Computed values

Within DFT-r2SCAN, ZrHfO4 (space group P21/c) is found to have a calculated E_gap of 4.28 eV. Within PET-OMat-S (machine-learned potential), W2Ni (space group Fm-3m, No. 225) (remark: without LO-TO splitting) is found to have a highest optical phonon frequency at Γ of 199 cm-1. Within HSE06@PBE, BN (space group P-6m2) (+1% uniaxial strain along [11-20], other dimensions held) is found to have a calculated E_gap of 5.63 eV. Measurements on unstrained BN (P-6m2) find an optical gap of 6.04 eV (deep-UV cryogenic micro-photoluminescence of the exciton). AgCoNiF6 (space group P42nm, No. 102) was studied in PBE+U, where its total magnetic moment per atom equals 0.00 Bohr magnetons per atom.